Calculated properties

According to AM05, sulfur at the nitrogen position (next to 5 Nb and 1 Ta) in TaNb$_2$N$_3$ (space group No. 31) (dopant: S, 8.33%) has a DOS within ~0.4 eV of E$_F$ of 0.122 states/eV per atom.
At the PBE level, the (11-20) surface of Sn4C3Ge (space group R3m) (5.7 Å film) (remark: doubtful) shows a DOS within ~0.2 eV of E$_F$ of 0.192 states/eV per atom.
According to PBEsol, a two-dimensional structure of MoS$_2$ has a lattice parameter a of 3.140 Å and an out-of-plane distance between the outermost atoms of 3.117 Å.
According to MACE-MPA-0 (machine-learned potential), Sn$_3$STe$_2$ (space group No. 164) has a cell volume per atom of 30.0 Å³ per atom.
As measured, InSb (F-43m) has an electron affinity of 4.59 eV. At the r²SCAN level, the (001) surface of InSb (space group Pa-3) (4.0 Å film) shows a CBM depth below vacuum of 3.70 eV.
At the LDA level, a neutral tin vacancy (site 2 of 2) in Sn$_2$Si$_4$C$_5$Ge (space group No. 6) (24-site supercell) shows a DOS within ~0.4 eV of E$_F$ of 0.159 states/eV per atom.
At the PBE+D3(BJ) level, Hf$_2$TiSnS$_8$ (space group No. 8) shows a calculated band gap of 0.33 eV.
When WSi2 (I4/mmm) is measured, the work function is 4.7 eV (approximate mid-value of reported values). According to RPBE, the (0001) face of hexagonal WSi$_2$ (8.8-Å-thick slab) has a work function φ of 4.12 eV.
At the PBEsol level, the (100) face of ordered Mg$_{0.5}$Zn$_{0.5}$F$_2$ (space group No. 65) (10.1-Å-thick slab) shows a CBM depth below vacuum of 4.72 eV.
According to r²SCAN, a neutral carbon-on-silicon antisite in Ge$_2$SiC (space group No. 115) (32-site supercell) has an avg. 1NN radial relaxation around the defect (+ outward, − inward) of -0.260 Å and a largest atomic shift in the host crystal of 0.264 Å.
At the PBE level, Sr$_2$MnSnO$_6$ (space group No. 164) shows a C12 of 34.91 GPa, a C13 of 16.65 GPa, a C33 of 230.0 GPa, a C44 of 4.61 GPa and a Poisson's ratio (Voigt–Reuss–Hill average) of 0.340.
At the PBE level, a (001) film of TaSi2 (about 9 Å thick, with Hf for the outermost Ta) shows a ⟨d$_{NN}$⟩ of 2.603 Å, an out-of-plane distance between the outermost atoms of 6.780 Å and a shortest interatomic distance between a substituted site and the remainder of the film of 2.680 Å.
At the WC level, the (101) surface of theta-Al2Cu (space group I4/mcm) (5.7 Å film) (remark: doubtful: it includes the strain energy of another functional's geometry) shows a surface energy per unit area of 1.27 J m⁻².
At the PBEsol level, the (010) face of In$_3$PSb$_2$ (space group No. 44) (13.4-Å-thick slab) shows a ⟨d$_{NN}$⟩ of 2.636 Å, a film thickness (nucleus to nucleus) of 11.68 Å and a minimum nearest-neighbour distance of 2.524 Å.
At the PBE level, the (11$\bar{2}$0) face of NbGaC$_2$ (space group No. 164) (3.5-Å-thick slab) shows a CBM depth below vacuum of 4.52 eV.
According to PBE, Mg$_2$SnGeN$_4$ (space group No. 7) has a cell volume per atom of 13.2 Å³ per atom.
At the PBE level, GeSi$_5$ (space group No. 12) shows a lattice parameter a of 16.99 Å, a b of 3.898 Å, a c-axis lattice parameter of 7.798 Å, a volumetric mass density of 2.816 g/cc, a ⟨d$_{NN}$⟩ of 2.378 Å and a β angle of the conventional unit cell of 103.3 degrees.
At the PBEsol level, a neutral N vacancy in TiHfCN (space group R3m) (28-atom cell, from the pure elements) shows a defect formation energy of 3.01 eV.
According to PBE, a thin (10$\bar{1}$0)-oriented layer of AgTiGe (~12 Å thick, indexed on the ordered crystal's axes, outermost Ag replaced by Pd) has a DOS within ~0.2 eV of E$_F$ of 0.770 states/eV per atom, a spin polarisation of the electronic states near the Fermi level of 5.52 % and a largest atomic spin magnetic moment of 0.622 μ_B.
At the PBEsol level, the (010) face of GaBO$_2$S (space group No. 46) (18.0-Å-thick slab) shows a calculated minimum direct band gap of 1.212 eV.
Experimentally, bulk SiO2 (P42/mnm) has an optical gap of 8.75 eV (single crystal, 290 K, optical absorption threshold). At the PBE+D3(BJ) level, the (110) face of stishovite (SiO$_2$) (space group No. 136) (11.9-Å-thick slab) shows a calculated minimum direct band gap of 4.030 eV.
According to LDA, the (010) surface of BiSeCl (space group Pnma) (6.2 Å film) has a calculated band gap of 1.42 eV.
At the PBEsol level, the (110) face of AgCuIn$_6$ (space group No. 12) (11.7-Å-thick slab) shows a surface energy per unit area of 0.45 J m⁻².
At the PBE level, Sb substituting for Se (site 3 of 3) in Cd2SeTe (space group P3m1) (1 in 9) (remark: doubtful: the moment doesn't fit the electron count, so bands are partly filled on this k-mesh) shows a net spin magnetisation per cell of 0.556 μ_B and a largest atomic spin magnetic moment of 0.081 μ_B.